DFT results

At the r2SCAN level, Sc8Si (space group I4/mmm) shows a calculated band-gap energy of 0.0 eV.
According to HSE06, the (010) face of orthorhombic Sc$_{2}$BiSbO$_{8}$ (space group No. 65) (t$_{film}$ = 10.4 Å) has a calculated band-gap energy of 2.2 eV.
At the HSE06 level, a (010) film of Li2TlCl3 (about 8 Å thick (on the ordered crystal's own axes), with Rb for the outermost Tl) shows a calculated band-gap energy of 5.2 eV.
At the HSE06 level, the (100) face of tetragonal YbRu$_{2}$Si$_{2}$ (space group No. 139) (t$_{film}$ = 6.2 Å) shows a calculated band-gap energy of 0.0 eV.
At the PBEsol level, Ru4Pd2Ni2Si5Ge3 (space group Cm) shows a calculated band-gap energy of 0.0 eV.
According to optB88-vdW, the (110) face of orthorhombic Sr$_{2}$ZnPAs (space group No. 36) (t$_{film}$ = 12.2 Å) has a calculated band-gap energy of 0.6 eV.
At the PBEsol level, the (001) surface of V4AlSe8 (space group F-43m) (10.1 Å film) shows a calculated band-gap energy of 0.0 eV.
According to HSE06+D3, monoclinic ScSb$_{3}$Se$_{4}$TeS (space group No. 6) has a calculated band-gap energy of 0.7 eV.
At the vdW-DF-C09 level, triclinic MgCd$_{2}$Te$_{2}$Se (space group No. 1) shows a calculated band-gap energy of 1.1 eV.
At the r2SCAN level, the (110) surface of MgRh3In2 (space group P4/mmm) (9.0 Å film) shows a calculated band-gap energy of 0.0 eV.
At the SOGGA level, orthorhombic CsHg$_{2}$InSe$_{4}$ (space group No. 23) shows a calculated band-gap energy of 1.5 eV.
According to HSE06, the (010) face of monoclinic Ti$_{2}$IrSi$_{2}$ (space group No. 12) (t$_{film}$ = 7.7 Å) has a calculated band-gap energy of 0.0 eV.
At the HISS level, the (100) face of tetragonal YPt$_{3}$As (space group No. 107) (t$_{film}$ = 8.0 Å) shows a calculated band-gap energy of 0.0 eV.
According to HSE03, the (110) face of tetragonal MgScZr$_{2}$ (space group No. 99) (t$_{film}$ = 11.1 Å) has a calculated band-gap energy of 0.0 eV.
According to r2SCAN, the (110) face of tetragonal FeRh$_{2}$Al$_{3}$ (space group No. 123) (t$_{film}$ = 6.2 Å) has a calculated band-gap energy of 0.0 eV.
At the HSE06 level, monoclinic CuGeSiP$_{3}$ (space group No. 8) (remark: doubtful) shows a calculated band-gap energy of 0.4 eV.
At the r2SCAN level, the (100) face of tetragonal AgCuIn$_{2}$S$_{4}$ (space group No. 121) (t$_{film}$ = 14.1 Å) shows a calculated band-gap energy of 0.6 eV.
At the HSE06 level, monoclinic Li$_{2}$Ga$_{2}$SeS$_{3}$ (space group No. 5) shows a calculated band-gap energy of 4.0 eV.
According to HSE06, the (10-10) face of beta1-potassium hexafluorouranate(IV) (film thickness 11.3 Å) has a calculated band-gap energy of 3.5 eV.
According to HSE06, Nb3W2Mo3 (space group P-1) has a calculated band-gap energy of 0.0 eV.
At the r²SCAN+rVV10 level, the (010) face of anticotunnite Li$_{2}$O (t$_{film}$ = 6.2 Å) shows a calculated band-gap energy of 2.9 eV. In experiments on bulk Li2O (Fm-3m), the band gap is 8.0 eV.
According to HISS, the (11$\bar{2}$0) face of rhombohedral ScCuOS (space group No. 166) (t$_{film}$ = 3.6 Å) has a calculated band-gap energy of 2.9 eV.
At the PBE0-1/3 level, monoclinic Ca$_{8}$As$_{4}$BrClI$_{2}$ (space group No. 10) shows a calculated band-gap energy of 3.4 eV.
At the PBEsol+D3(BJ) level, tetragonal AlGaTe$_{5}$ (space group No. 82) shows a calculated band-gap energy of 0.9 eV.